tetragonal Ca5Ge3H [I4/mcm, no. 140] by r2SCAN meta-GGA → volume magnetization μ_0M 0.050 T, spin polarization of the density of states at the Fermi level -42 %
La3Co4Al2 [C2/m] by r2SCAN meta-GGA → volume magnetization μ_0M 0.34 T, spin polarization of the density of states at the Fermi level -4 %
cubic PdSbF6 [Fm-3m, no. 225] by r2SCAN meta-GGA → volume magnetization μ_0M 0.082 T, spin polarization of the density of states at the Fermi level -77 %
trigonal Eu2H3I [P-3m1, no. 164] by r2SCAN meta-GGA → volume magnetization μ_0M 1.47 T
rhombohedral CsNa2CeI6 [R3, no. 146] by r2SCAN+U → volume magnetization μ_0M 0.026 T
cubic Co2TiGe [Fm-3m, no. 225] by r2SCAN meta-GGA → volume magnetization μ_0M 0.48 T, spin polarization of the density of states at the Fermi level 100 %; vs expt.: saturation moment per atom 0.485 μB (L2_1)
EuCrOsO6 [P-31c] by r2SCAN meta-GGA → volume magnetization μ_0M 1.13 T, spin polarization of the density of states at the Fermi level 100 %
triclinic TlNpSn2Cl8 [P-1, no. 2] by r2SCAN+U → volume magnetization μ_0M 0.12 T
cubic Cr21Fe2C6 [Fm-3m, no. 225] by r2SCAN meta-GGA → volume magnetization μ_0M 0.005 T, spin polarization of the density of states at the Fermi level 36 %
Rb2VCl6 [Immm] by r2SCAN+U+rVV10 → volume magnetization μ_0M 0.050 T
tetragonal YbCo2Si2 [I4/mmm, no. 139] by r2SCAN meta-GGA → volume magnetization μ_0M 0.055 T, spin polarization of the density of states at the Fermi level -52 %; vs expt.: saturation moment per atom 0.136 μB (in a saturating field, along c, 0.05 K, Faraday magnetometry)
monoclinic Ag3Ni2RhO6 [C2/m, no. 12] by r2SCAN+U → volume magnetization μ_0M 0.17 T, spin polarization of the density of states at the Fermi level 100 %
Cs2Np2(PO4)F7 [P21/c] by r2SCAN+U → volume magnetization μ_0M 0.27 T
Ti2VW [F-43m] by r2SCAN meta-GGA → volume magnetization μ_0M 0.44 T, spin polarization of the density of states at the Fermi level 4 %
orthorhombic C18H12ClCu2N4O2 [Ama2, no. 40] by r2SCAN+rVV10 → volume magnetization μ_0M 0.030 T
monoclinic Sc2Mn3Ru [C2/m, no. 12] by r2SCAN meta-GGA → volume magnetization μ_0M 0.29 T, spin polarization of the density of states at the Fermi level -20 %
monoclinic NaFe2O3 [P21/m, no. 11] by r2SCAN+U → volume magnetization μ_0M 0.18 T
Sc2RhGa3 [P63/mmc] by r2SCAN meta-GGA → volume magnetization μ_0M 0.036 T, spin polarization of the density of states at the Fermi level 31 %
rhombohedral Ce2Fe17C3 [R-3m, no. 166] by r2SCAN meta-GGA → volume magnetization μ_0M 1.72 T, spin polarization of the density of states at the Fermi level -4 %
tetragonal YCu2F8 [I422, no. 97] by r2SCAN meta-GGA → volume magnetization μ_0M 0.081 T, spin polarization of the density of states at the Fermi level 100 %
cubic Ta3CrAl2C [Fd-3m, no. 227] by r2SCAN meta-GGA → volume magnetization μ_0M 0.22 T, spin polarization of the density of states at the Fermi level -10 %
monoclinic K3CaCe2O6 [C2/m, no. 12] by r2SCAN+U → volume magnetization μ_0M 0.057 T, spin polarization of the density of states at the Fermi level 100 %
monoclinic Sr2EuReO6 [C2/m, no. 12] by r2SCAN meta-GGA → volume magnetization μ_0M 0.65 T, spin polarization of the density of states at the Fermi level 100 %
cubic Fr2NaEuF6 [Fm-3m, no. 225] by r2SCAN meta-GGA → volume magnetization μ_0M 0.36 T
rhombohedral Mo3Cr3Ga2 [R32, no. 155] by r2SCAN meta-GGA → volume magnetization μ_0M 0.075 T, spin polarization of the density of states at the Fermi level -1 %
orthorhombic PaI2Br2 [Cmmm, no. 65] by r2SCAN+rVV10 → volume magnetization μ_0M 0.059 T
tetragonal VFe2Pd9 [P4/mmm, no. 123] by r2SCAN meta-GGA → volume magnetization μ_0M 0.71 T, spin polarization of the density of states at the Fermi level -4 %
triclinic Ce5C2Cl9 [P-1, no. 2] by r2SCAN+U → volume magnetization μ_0M 0.030 T
hexagonal Sc3Zr3MnTe2 [P-62m, no. 189] by r2SCAN meta-GGA → volume magnetization μ_0M 0.18 T, spin polarization of the density of states at the Fermi level 6 %
monoclinic Am2TaVO6 [P21/c, no. 14] by r2SCAN+U → volume magnetization μ_0M 0.92 T, spin polarization of the density of states at the Fermi level 99 %
tetragonal Sr2ZnRuO6 [I4/m, no. 87] by r2SCAN meta-GGA → volume magnetization μ_0M 0.19 T, spin polarization of the density of states at the Fermi level 100 %
Fr2Rh3S4 [Fmmm] by r2SCAN+rVV10 → volume magnetization μ_0M 0.15 T